MoHfS4, sheet, on the lattice of MoReS4
functional: DFT-LDA
near-Fermi-level density of states (DOS, window half-width ≈ 0.2 eV): 0.474 states/eV per atom

In2SeS, sheet
functional: DFT-LDA
remark: doubtful
valence band maximum below the vacuum level: 6.46 eV

Pb$_{2}$HfZrO$_{6}$ (space group R3m)
functional: HSE06@PBE
remark: doubtful: the step to a band edge, which was taken from another method's bands, may not hold here
theoretical energy gap: 4.50 eV

K$_{2}$CuBiCl$_{6}$ (space group Fm-3m)
functional: r²SCAN+D3(BJ)
hole conductivity effective mass (directional harmonic mean): 0.514 mₑ

W3Tc (space group Pm-3n)
functional: r2SCAN meta-GGA
E$_{form}$: 0.06 eV/atom

CdI2-type HfSe$_{2}$, +1.5% biaxial strain in the (0001) plane
functional: PBE+D3(BJ)
lattice parameter along the a axis: 3.769 Å
lattice constant c: 6.044 Å
mass per unit volume: 7.513 g/cm^3
mean NN distance: 2.678 Å
shortest bond length from Hf to its first coordination sphere: 2.678 Å
longest center-to-vertex distance in the Hf coordination polyhedron: 2.678 Å
experimental value: unstrained HfSe2 (P-3m1): a = 3.75, c = 6.16 Å (X-ray diffraction), density = 7.46 g/cm³

BaZnF4 (space group R-3m), at 15 GPa
functional: HSE06@PBE
theoretical lowest direct band-gap energy E$_{dir}$: 7.448 eV

MgTiO$_{3}$ (space group P4mm)
functional: r2SCAN meta-GGA
E$_{form}$: -2.99 eV/atom
experimental value: MgTiO3 (R-3): formation enthalpy = -1570 kJ/mol (298 K, Kubaschewski's thermochemical tables)

Fe$_{4}$GaAlB$_{4}$ (space group Cmmm), spins alternating (001) planes
functional: DFT (PBE)
volume per atom: 9.3 Å3/atom

CdGeCO (space group P3m1)
functional: MACE-MPA-0 (machine-learned potential)
E$_{form}$: 0.28 eV/atom

SnGeO$_{4}$ (space group Cmmm), -1.5% uniaxial strain along [010]
functional: DFT (PBE)
theoretical energy gap: 0.69 eV

NaYCr$_{2}$O$_{6}$ (space group Pmn2$_{1}$)
functional: PBE+U
E$_{form}$: -2.51 eV/atom

Pb$_{3}$ZnSeTe$_{3}$ (space group R3m)
functional: AM05
hole conductivity effective mass (directional harmonic mean): 0.518 mₑ

Sb$_{6}$SeTe$_{8}$ (space group Cm), +3.6% shear strain between [010] and [001]
functional: PBE+D3(BJ)
mean NN distance: 2.971 Å
shortest bond length from Se to its first coordination sphere: 2.798 Å
longest center-to-vertex distance in the Se coordination polyhedron: 2.858 Å

GeSb$_{2}$S$_{2}$Te$_{2}$ (space group R3m), +2% biaxial strain in the (0001) plane
functional: rev-vdW-DF2
energy relative to the unstrained structure: 5.462 meV/atom
mean biaxial stress (tension positive): 1.613 GPa

TiAl (space group Cmmm)
functional: PET-OMAD-S (machine-learned potential)
volume per atom: 15.8 Å3/atom